{"compound": "MgHg2CdS4", "space_group": "#121", "method": "HSE06 with spin-orbit coupling where it matters, averaged at 300 K, over all directions", "avg. mh* at the HSE06 level [m₀]": 0.97}
{"compound": "Sr24CeHf5O36(10-10)", "space_group": "#147", "method": "r2SCAN", "surface formation energy [J/m²]": 1.02}
{"compound": "Ta7V6", "space_group": "#166", "method": "r2SCAN", "particle elongation (Gibbs–Wulff construction)": 1, "flatness of the Wulff polyhedron": 1.02, "area fraction of the dominant facet family in the Wulff shape [%]": 24, "area-averaged γ of the equilibrium crystal shape (ECS) [J/m²]": 2.801, "E_form (5 nm NP) [eV/atom]": 0.284, "ECS sphericity": 0.98}
{"compound": "SrPd6Ga4", "space_group": "#187", "system": "neutral missing Ga atom, Ga-rich growth conditions", "method": "r2SCAN", "defect formation energy [eV]": 1.84}
{"compound": "Cd3Te2S", "space_group": "#156", "system": "Bi atom occupying a Cd lattice site", "method": "the study of a defect (r²SCAN+rVV10, against HSE06's band edges)", "defect formation enthalpy at mid-gap EF under the growth conditions most favourable to the defect [eV]": 0.50, "mid-gap defect formation energy minimised over sites and allowed chemical potentials [eV]": 0.50}
{"compound": "Ba2Y2Zn8O13", "space_group": "Cm", "method": "r2SCAN", "heat of formation [eV/atom]": -2.24}
{"compound": "Cu2GaAlTe4", "space_group": "#82", "method": "HSE06+D3", "theoretical E_gap [eV]": 1.71, "experiment": "Cu2GaAlTe4 (alloy, I-42d): band gap = 1.42 eV (nanostructure)"}
{"compound": "Ca2Ni2Cu(013)", "space_group": "#71", "system": "spin-unpolarized", "method": "r2SCAN", "surface formation energy [J/m²]": 1.01}
{"compound": "Mg3Fe4V6O24", "space_group": "#2", "method": "HSE06", "theoretical direct gap Eg^dir [eV]": 3.73}
{"compound": "ottemannite tin sesquisulfide(001)", "method": "r²SCAN+rVV10", "ionization potential [eV]": 5.46, "experiment": "Sn2S3 (Pnma): ionisation energy = 4.66 eV (single crystal, XPS valence band edge and secondary electron cutoff)"}
{"compound": "MgZr3", "space_group": "#221", "method": "r²SCAN+rVV10", "crystal density [g/cm^3]": 5.56, "formation energy ΔEcp relative to the most competing phases [meV atom⁻¹]": 58, "cohesive energy [eV/atom]": 4.89, "density of states at the Fermi level [per eV per atom]": 0.94}
{"compound": "indium monosulfide(0001)", "space_group": "#194", "method": "HSE06, as a correction to r²SCAN+rVV10", "ionization energy I from DFT-HSE06 [eV]": 6.16, "depth of the HSE06 conduction band minimum below the vacuum level [eV]": 4.47}
{"compound": "Sr7CrZr8(BO3)16", "space_group": "#2", "method": "r²SCAN0", "remark": "the magnetic order is undecided", "largest local moment [μ_B]": 3.39, "magnetization [T]": 0.05}
{"compound": "beta-Gd2B4O9(10-1)", "method": "r2SCAN", "surface formation energy [J/m²]": 0.82}
{"compound": "BaGeTeO6", "space_group": "P-6c2", "method": "HSE06", "heat of formation [eV/atom]": -1.83}
{"compound": "Zr5Ga3(211)", "space_group": "#140", "method": "r2SCAN", "surface formation energy [J/m²]": 1.85}
{"compound": "Hf3CS3(110)", "space_group": "#214", "method": "r2SCAN", "surface formation energy [J/m²]": 0.87}
{"compound": "GePN3", "space_group": "#4", "system": "atoms: as cut", "method": "G₀W₀@r²SCAN", "theoretical Eg^QP (G₀W₀) [eV]": 6.05}
{"compound": "Sr2CuO2Se", "space_group": "#123", "method": "r2SCAN", "crystal density [g/cm^3]": 5.46, "formation energy ΔEcp relative to the most competing phases [meV atom⁻¹]": 24, "cohesive energy [eV/atom]": 4.70}
{"compound": "Y2Ti3O8Cl2", "space_group": "#60", "method": "the study of doping limits (r²SCAN, against HSE06's band edges)", "n-type dopability limit below the conduction-band minimum (CBM) [eV]": -0.09}
{"compound": "Ca5Sn2Bi", "space_group": "I4/mcm", "system": "(001) surface", "method": "r2SCAN", "r2SCAN-calculated energy of nondissociative adsorption of NH3 [eV]": -0.92}
{"compound": "ZnTiN2", "space_group": "Pna21", "system": "Mg on Ti's site", "method": "the study of a defect (r²SCAN, against HSE06's band edges)", "defect formation enthalpy at mid-gap EF under the growth conditions most favourable to the defect [eV]": 2.04}
{"compound": "MgZn2S3", "space_group": "#36", "method": "DD-RSH-CAM with spin-orbit coupling", "theoretical DD-RSH-CAM minimum direct gap minus fundamental gap [eV]": 0.00}
{"compound": "TiTaSe(001)", "space_group": "#129", "method": "r²SCAN+rVV10", "surface formation energy [J/m²]": 0.26}